First-principles data

Experimentally, GaTaO4 (P2/c) has a band gap of 4.61 eV (powder, diffuse reflectance).
Task: estimate the GW (G₀W₀@r2SCAN) result for GaTaO4 [Pnc2].
Answer: computed band gap 5.25 eV

Task: estimate the GGA-PBEsol result for orthorhombic NiHfGe2 [Pmn2_1] ((100)-plane biaxial strain: -3%).
Answer: computed band gap 0.00 eV

Q: What does HSE give for UCuGa [P-62m] (remark: doubtful: it relaxed to a cell whose proportions differ from the given one's by over 8%)?
A: The computed band gap is 0.00 eV.

Task: estimate the PBEsol+DMFT result for rhombohedral In2AgAu2Co [R3m].
Answer: computed band gap 0.00 eV